Calculated properties

| Compound | Space group | System | Functional | Remark | Result | lab value |
|---|---|---|---|---|---|---|
| FeCoB | Ima2 | +0.75% biaxial strain in the (001) plane | MACE-MPA-0 (machine-learned potential) | - | E_strained − E_unstrained 1.470 meV atom⁻¹; mean in-plane stress σ_∥ (positive = tensile) 3.531 GPa | - |
| In6Se7 | P21/m, No. 11 | - | GGA-PBEsol | - | lattice parameter a 9.405 Å; b-axis length 4.069 Å; c-axis length 17.50 Å; calculated density 6.262 g/cm³; nearest-neighbor distance averaged over all atoms 2.721 Å; interaxial angle β in the conventional cell 100.6 degrees | a = 9.433, b = 4.068 Å (300 K, powder X-ray diffraction, on the paper's own axes) |
| ordered Hf0.25Zr0.75O2 | P-42m, No. 111 | -1% biaxial strain in the (110) plane | GW (G₀W₀@PBEsol) | - | calculated E_g^dir 5.838 eV | - |
| ScYN2 | P4/mmm, No. 123 | - | rSCAN | - | harmonic mean of the directional hole effective masses 0.366 m₀ | - |
| half-Heusler BiMgLi | F-43m, No. 216 | - | r²SCAN | without LO-TO splitting | top zone-centre optical mode 262 cm^-1 | - |
| HgNaCl3 | Pm-3m, No. 221 | - | PET-MAD-S 1.6 (machine-learned potential) | - | volume 28.7 Å³ per atom | - |
| ZnSiN2 | R3m, No. 160 | - | GGA-PBEsol | - | harmonic mean of the directional hole effective masses 0.560 m₀ | - |
| SnSi4C5 | R3m | at 3 GPa | PET-MAD-S 1.6 (machine-learned potential) | - | wavenumber of the lowest-lying optical phonon at the Brillouin zone centre (negative if imaginary) 101.7 cm^-1 | - |
| Ni2Co5Fe7 | P2/m, No. 10 | - | GGA-PBEsol | - | lattice parameter a 6.369 Å; b-axis length 2.798 Å; c-axis length 8.657 Å; calculated density 8.691 g/cm³; nearest-neighbor distance averaged over all atoms 2.408 Å; interaxial angle β in the conventional cell 95.95 degrees | - |
| rock-salt NaBr | - | +2.4% biaxial strain in the (001) plane, other dimensions held | GGA-PBE | - | wavenumber of the lowest-lying optical phonon at the Brillouin zone centre (negative if imaginary) 101.9 cm^-1; one-third of the trace of the high-frequency dielectric tensor 2.783; static refractive index n(0) averaged over directions 1.668; birefringence n_∥ − n_⊥ relative to the optic axis 0.000 | unstrained NaBr (Fm-3m): electronic permittivity 2.64 (low temperature); unstrained NaBr (NaCl type, Fm-3m): refractive index 1.641 (at 589 nm, 291 K) |
| ordered Sc0.8In0.2N | C2/m, No. 12 | -0.8% uniaxial strain along [001] | GGA-PBEsol | - | volume 11.4 Å³ per atom | - |
| YSi2NbO8 | I-4 | - | GGA-PBE | - | enthalpy of formation -2.79 eV per atom | - |
| AuC6 | P6/mmm, No. 191 | at 3 GPa | GGA-PBE | doubtful: it relaxed to a cell whose proportions differ from the given one's by over 8% | volume 12.4 Å³ per atom | - |
| MnCr2O4 | I41md | - | WC | - | m_e* 1.08 m₀ | - |
| Ag2LaLi | P4/mmm, No. 123 | +1.6% uniaxial strain along [110] | rSCAN | - | N(E) within ~0.2 eV of E_F 0.640 states/eV per atom; avg. Fermi velocity v_F 5.302 10⁵ m/s; E_strained − E_unstrained 0.392 meV atom⁻¹; uniaxial stress (tension positive) 0.365 GPa | - |
| In8CoY2 | P4/mmm, No. 123 | - | LDA | - | N(E) within ~0.4 eV of E_F 0.461 states/eV per atom | - |
| Co2Mn | P-3m1, No. 164 | +2% uniaxial strain along [1-100] | GGA-PBE | - | calculated bandgap energy 0.00 eV | - |
| B2 RuAl | Pm-3m | on the lattice of RuGa | r²SCAN | - | elastic modulus C44 128.8 GPa; ν (Hill average) 0.270; longitudinal acoustic velocity (polycrystalline average) 6.725 km/s; polycrystalline shear wave velocity 3.773 km/s; Debye temperature from elastic constants 525.0 K | unstrained RuAl (Pm-3m): Poisson's ratio 0.28 (polycrystal, experimental column of Table 8) |
| VHfS4 | Pc, No. 7 | - | PET-OMat-S (machine-learned potential) | - | G_Hill 37.76 GPa; Young's modulus E in the Hill approximation 99.20 GPa; ν (Hill average) 0.314; longitudinal acoustic velocity (polycrystalline average) 5.063 km/s; polycrystalline shear wave velocity 2.638 km/s; Debye temperature from elastic constants 333.8 K | - |
| Ni3CoSi8 | Pmmm, No. 47 | +2% biaxial strain in the (001) plane | r²SCAN | - | N(E) within ~0.4 eV of E_F 0.203 states/eV per atom | - |
| Pb2SSe | P4/mmm | +2% uniaxial strain along [001] | BLYP | - | wavenumber of the lowest-lying optical phonon at the Brillouin zone centre (negative if imaginary) -78.11 cm^-1 | - |
| wurtzite CuCl | - | -1% uniaxial strain along [1-100] | GGA-PBE | - | wavenumber of the lowest-lying optical phonon at the Brillouin zone centre (negative if imaginary) 35.10 cm^-1 | - |
| ordered Sn0.75Si0.25O2 | R-3, No. 148 | - | SevenNet-0 (machine-learned potential) | - | G_Hill 105.2 GPa; Young's modulus E in the Hill approximation 271.6 GPa; elastic modulus C11 394.2 GPa; elastic modulus C12 166.7 GPa; elastic modulus C13 106.2 GPa; elastic modulus C33 399.1 GPa | - |
| Ag4GeCS6 | Cm, No. 8 | - | GGA-PBE | - | volume 24.3 Å³ per atom | - |